Calculated properties

Pd2GeSi (space group P21) by r²SCAN+rVV10 => calculated energy gap 0.00 eV
ZrN (space group P6_3/mmc), -3% uniaxial strain along [1-100] by GGA-PBE => a-axis length 3.129 Å, unit cell dimension c 5.526 Å, ρ_calc 7.319 g/cm³, average nearest-neighbor distance 2.257 Å, minimum first-shell distance around Zr 2.257 Å, distance from Zr to its farthest first-shell neighbor 2.304 Å; vs experiment: unstrained ZrN (phase not stated): density = 7.09 g/cm³ (cubic)
Cd3ZnSe4 (space group P21), +1% uniaxial strain along [001] by GGA-PBEsol => me* 0.06 mₑ
KInSe2 (space group I-42d), -2% biaxial strain in the (001) plane by GGA-PBE => a-axis length 7.419 Å, unit cell dimension c 10.09 Å, ρ_calc 3.729 g/cm³, average nearest-neighbor distance 2.777 Å, minimum first-shell distance around K 3.256 Å, distance from K to its farthest first-shell neighbor 3.256 Å
calcite-type NaNO3, +0.75% biaxial strain in the (0001) plane by GGA-PBEsol => energy relative to the unstrained structure 0.126 meV/atom, mean in-plane normal stress in the tension-positive convention 0.473 GPa
Re2SeTe3 (space group P3m1) by GGA-PBE => D(E) averaged from about 0.2 eV below to about 0.2 eV above EF 0.982 states/eV per atom, degree of spin polarisation around EF 6.45 %, largest single-site spin moment (m_max) 0.547 Bohr magnetons
CdZnTe2 (space group R3m), +2% biaxial strain in the (0001) plane, other dimensions held by PET-OMat-S (machine-learned potential) => energy relative to the unstrained structure 6.840 meV/atom, mean in-plane normal stress in the tension-positive convention 1.591 GPa
Pb2SSe (space group R-3m), +1.5% biaxial strain in the (0001) plane, other dimensions held by HSE06@PBE => calculated energy gap 0.63 eV; vs experiment: unstrained PbS0.5Se0.5 (alloy, Fm-3m): band gap = 0.33 eV (300 K)
Pd4Au3Ag2In3 (space group P-3m1), at 6 GPa by GGA-PBEsol => calculated energy gap 0.00 eV
Ni3Au (space group Imm2) by EAM (force field) => atomic volume 12.5 Å^3/atom
PdAu7 (space group Cmmm), -3% uniaxial strain along [100] by WC => D(E) averaged from about 0.2 eV below to about 0.2 eV above EF 0.319 states/eV per atom, uniaxial stress σ (positive in tension) -2.087 GPa
Ge3Sn (space group P-4m2), -2% biaxial strain in the (100) plane by GGA-PBE => unit cell dimension c 5.883 Å, ρ_calc 5.351 g/cm³, average nearest-neighbor distance 2.536 Å, minimum first-shell distance around Ge 2.498 Å, distance from Ge to its farthest first-shell neighbor 2.639 Å, out-of-plane strain ε⊥ for the (100) orientation 1.198 %